Simulation summary

At the DD-r2SCANH level, K₂TaNbO₆ (Imm2) shows a calculated band gap of 4.0 eV. When KTa0.5Nb0.5O3 (alloy) is measured, the band gap is 3.6 eV.
According to HSE06, AlGa₃Sn₄S₄ (Pm) has a calculated band gap of 0.0 eV.
According to TPSS, B2 WMo (biaxial ε_∥ = +1%, (001) plane) has a calculated band gap of 0.0 eV.
According to HSE06, BSiAsN₄ (R3) (in the BSiPN₄ lattice) has a calculated band gap of 5.9 eV.
At the mBEEF level, SrMg₂P₂O₈ (R3̄) (in the SrMg₂As₂O₈ lattice) shows a calculated band gap of 5.9 eV.
According to DD-RSH-CAM, Mg₆TiSe₈ (Fm3̄m) has a calculated band gap of 2.2 eV.
According to MN12-SX, C₂N₄O₄Te₃ (C2/c) (under 6 GPa) has a calculated band gap of 0.6 eV.
At the PBEsol level, Sn₃S₂Te (P3̄m1) shows a calculated band gap of 0.0 eV.
According to optPBE-vdW, In5N2Sb3 (Cm) has a calculated band gap of 0.0 eV.
According to LDA, Mn₅Fe₄Pd (P4/mmm) has a calculated band gap of 0.0 eV.
At the HSE06 level, In₃AlP₃As (Pm) shows a calculated band gap of 1.4 eV.
At the HSE12 level, MnGe₃Te₄ (R3̄m) shows a calculated band gap of 0.5 eV.
At the AK13 level, Cs₂Ba₂STe₂ (C2/m) (in the Cs₂Pb₂STe₂ lattice) shows a calculated band gap of 3.6 eV.
At the HISS level, Mo₃Te₄ (R3̄) shows a calculated band gap of 0.0 eV. Experiment gives it a band gap of 0 eV (hR15, a metal, no gap).
At the PBEsol level, Co₅Cu₂Ti₇ (P4/mmm) (in the Co₅Cu₂Al₇ lattice) shows a calculated band gap of 0.0 eV.
At the HSE06 level, Ag₂CdSnSe₃Te (Cm) shows a calculated band gap of 0.7 eV.
At the WC level, AgHgSI (Pmma) (+2.4% biaxial strain in the (001) plane, other dimensions held) shows a calculated band gap of 1.1 eV.
According to optB88-vdW, Ta3Cu (Cmmm) (at 8 GPa) has a calculated band gap of 0.0 eV.
At the MN12-SX level, Hf₂Si (I4/mcm) shows a calculated band gap of 0.0 eV.
At the rev-vdW-DF2 level, FePtSi (P6₃/mmc) shows a calculated band gap of 0.0 eV.
At the r2SCAN+rVV10 level, ZrV₂Se₄Te₂ (P3m1) (ferromagnetic (101̄0) sheets with alternating magnetization) shows a calculated band gap of 0.0 eV.
At the B3PW91 level, CsVBr₆ (F4̄3m) shows a calculated band gap of 1.7 eV.
At the HSE06+D3 level, C₁₈H₁₆O₄S₂ (P2₁/c) (under 2 GPa) shows a calculated band gap of 3.5 eV.
At the PBEsol level, Ba₃Y₄O₉ (R3) (biaxially strained by +2.4% in the (0001) plane, cell otherwise fixed) shows a calculated band gap of 3.3 eV. When unstrained Ba3Y4O9 (R3) is measured, the band gap is 5.59 eV (powder, diffuse reflectance).
According to PBEsol, InAl₃P₄ (Amm2) has a calculated band gap of 1.3 eV.
At the GW (G0W0 from r2SCAN) level, Na₆Si₂O₇ (P2/c) shows a calculated band gap of 6.1 eV.
At the HSE06 level, MgZrAg (P4/nmm) shows a calculated band gap of 0.0 eV.
At the HSEsol level, perovskite KTaO₃ (biaxial ε_∥ = +1%, (110) plane) shows a calculated band gap of 3.3 eV. In experiments on KTaO3 (Pm-3m), the band gap is 3.5 eV (n-type).
According to revPBE0, MgZnSe₂ (Pmc2₁) has a calculated band gap of 3.7 eV.
According to r2SCAN, LiBi2NbSe6 (C2/m) has a calculated band gap of 0.5 eV.
According to LDA, Rh3Zn2Sb (P-3m1) (-0.8% uniaxial strain along [11-20]) has a calculated band gap of 0.0 eV.
At the HISS level, Hf₃PO (Cmcm) shows a calculated band gap of 0.0 eV.